Computed values

When double perovskite Ba₂CaIrO₆ is calculated with r²SCAN, the density is 6.83 g/cm³, the E_hull (compound itself excluded from the hull) is -96 meV/atom and the atomisation energy per atom is 5.43 eV atom⁻¹.

We ran r²SCAN on CsGaTe₂ (#122) (no spin) and found that its shear modulus of elasticity is 9.8 GPa and its E-modulus is 25.2 GPa.

We ran r²SCAN on TcFe₅Al₄ (#123) and found that its density is 6.33 g/cm³, its E_hull (compound itself excluded from the hull) is 127 meV/atom, its atomisation energy per atom is 4.57 eV atom⁻¹ and its N(E_F) is 0.58 per eV per atom.

We ran r²SCAN on Zr10MnBi5 (I422) and found that its formation energy is -0.42 eV atom⁻¹.

When In3GaO6 (R-3) is calculated with HSE06, the HSE06 Fermi surface complexity factor for electrons is 1, the smallest principal electron effective mass (HSE06) is 0.23 m_e, the HSE06 electron effective mass along the heaviest direction is 0.24 m_e, the assured electron complexity factor (HSE06) is 1, the assured conduction-band density of states effective mass at the HSE06 level is 0.23 m_e and the min[E_CB2(k) − E_CB1(k)] for k near the CBM (HSE06, up to 5 eV) is 4.09 eV.

When rhombohedral Mn₅Al₈ is calculated with r²SCAN, the density is 4.33 g/cm³, the E_hull (compound itself excluded from the hull) is 107 meV/atom, the atomisation energy per atom is 3.63 eV atom⁻¹ and the N(E_F) is 0.41 per eV per atom.

We ran r²SCAN on a (001) slab of PbSn₃ (#115) and found that its work function φ is 4.45 eV.

We ran r2SCAN+rVV10 on CdRu15C64O64 (C2/m) and found that its magnetization M is 0.00 μB/atom.

We ran r²SCAN on Hf₅B₆ (#65) and found that its computed bandgap is 0.00 eV.

When the (102) surface of AgZn2InS4 (I-42m) is calculated with r²SCAN, the surface energy γ is 0.49 J m⁻².

When a tantalum dopant on a scandium site (Ta_Sc) in C-type scandium(III) oxide is calculated with the study of a defect in HSE06 (with r2SCAN's lattice and size correction), the HSE06 donor ionization energy is 0.89 eV, the HSE06 defect acceptor level above the VBM is 5.09 eV and the HSE06 ionization energy of the deepest defect level, measured from the nearer band edge is 1.11 eV.

Experiment gives CdSe (P63mc) a volume of 28.05 Å³/atom (diffraction). We ran r2SCAN+rVV10 on wurtzite cadmium selenide and found that its volume is 28.4 A^3/atom.

When TaRh (#123) is calculated with r²SCAN, the shear modulus of elasticity is 88 GPa and the E-modulus is 237 GPa.

Measurements on Ti2N (P42/mnm) find a density of 4.91 g/cm³ (X-ray density). We ran PBEsol on ε-Ti2N (P42/mnm) and found that its density is 5.05 g/cm³, its E_hull (compound itself excluded from the hull) is -63 meV/atom and its N(E_F) is 0.48 per eV per atom.

We ran HSE06+D3 on MnW₁₇Se₃₆ (#38) (remark: the magnetic order is undecided) and found that its magnetization M is 0.02 μB/atom.

When La₃Zn₁₁ (#71) is calculated with rev-vdW-DF2, the volume is 19.2 A^3/atom.

We ran r²SCAN on CuZn₂GaTe₄ (#82) and found that its bulk modulus B_0 is 52 GPa.

We ran r²SCAN on a (20-1) slab of Sc₅Te₈ (#12) and found that its work function φ is 4.57 eV.

When Ba₃SrRu₂O₉ (#15) is calculated with r2SCAN+rVV10, the formation energy is -2.38 eV atom⁻¹.

When Hf4CuSi3 (Pmm2) is calculated with r2SCAN+rVV10, the magnetization M is 0.00 μB/atom.

We ran r²SCAN on Na₃₂O₁₅ (#229) (no spin) and found that its formation energy is -1.27 eV atom⁻¹.

When the (010) surface of Mn2Co3Si (Cmmm) is calculated with r²SCAN, the r2SCAN-calculated adsorption energy E_ads for CO is -2.01 eV, the meta-GGA (r2SCAN) adsorption energy for *C is 1.27 eV and the atomic carbon adsorption energy minus CO adsorption energy from the r²SCAN meta-GGA is 3.28 eV.

When ScIn₂₈Ga₃O₄₈ (#2) is calculated with r²SCAN, the volume is 12.8 A^3/atom.

We ran HSEsol on Rb₈Na₁₆Sb₇AsSe₃₂ (#121) and found that its magnetization M is 0.00 μB/atom.

We ran HSE06 on ScInO₃ (#148) and found that its HSE06 Fermi surface complexity factor for electrons is 1, its smallest principal electron effective mass (HSE06) is 0.40 m_e, its HSE06 electron effective mass along the heaviest direction is 0.49 m_e, its smallest HSE06 direct gap between the first and second conduction bands near the band edge is 2.05 eV, its assured electron complexity factor (HSE06) is 1 and its assured conduction-band density of states effective mass at the HSE06 level is 0.45 m_e.

We ran r²SCAN on interstitial sodium (Naᵢ) in orthorhombic lead zirconium oxide (remark: may include the filling of a band) and found that its single-Na insertion potential is -1.74 V.

When RaGe₄O₉ (#150) is calculated with r²SCAN, the computed bandgap is 3.85 eV.

We ran r2SCAN0 on Sr₇LuZr₈(BO₃)₁₆ (#1) (remark: the magnetic order is undecided) and found that its magnetization M is 0.01 μB/atom.

We ran r²SCAN on the neutral calcium vacancy (V_Ca) in CaPd₂In₇ (#139) (Ca-rich) and found that its formation enthalpy is 2.00 eV.

We ran r2SCAN+rVV10 on Sc₂NiGe (#11) and found that its formation energy is -0.62 eV atom⁻¹.

We ran r²SCAN on Pt₅Ge₂ (#15) and found that its E_form of the lowest-energy stoichiometric antisite pair is 1.59 eV.

As measured, Pb3V2O8 (P21/c) has a formation enthalpy of -2374 kJ/mol (298 K). We ran r2SCAN+U on palmierite-type lead orthovanadate (no spin) and found that its formation energy is -1.99 eV atom⁻¹.